First-principles data

compound, space group, observed, theory, incompressibility [GPa]
MgAg2SiTe4, Aem2, -, SevenNet-0 (machine-learned potential), 35
Ge3N4, I-43d, Ge3N4 (Fd-3m): bulk modulus 254 GPa (room-temperature compression curve), PET-MAD-S 1.6 (machine-learned potential), 206
CuCoPtNi, Pmmm, -, PET-OMat-S (machine-learned potential), 172
Na2TiCrO6, P4/mmm, -, PET-MAD-S 1.6 (machine-learned potential), 178
ZrSn3S8, R-3m, -, PET-OMAD-S+D3(BJ) (machine-learned potential), 45
GaAlAs2, P3m1, -, DFT (LDA), 76
trigonal Se, P3_221, "bulk modulus 9.27 GPa (hexagonal, piston displacement)", revPBE+D3(BJ), 35
GaAl2B3P6, P3m1, -, DFT-PBEsol, 110
Mg2CaCl6, C2/m, -, PBE+D3(BJ), 21
GeZrO4, P2_1/c, GeZrO4 (I41/a): bulk modulus 238 GPa (high-pressure angle-dispersive powder X-ray diffraction), MACE-MPA-0 (machine-learned potential), 184
Mg2CdZnSe4, R-3m, -, DFT-PBEsol, 70
Pb, Fm-3m, "bulk modulus 45.8 GPa (293 K, typical value)", DFT (LDA), 48
Cu2PtNi, Cmmm, -, EAM (force field), 177
InGa3Al2P6, P3m1, -, SevenNet-0 (machine-learned potential), 72
KTlAl2H8, Cmmm, -, DFT-PBEsol, 33
BaVBi2, I4/mmm, -, SevenNet-l3i5 (machine-learned potential), 36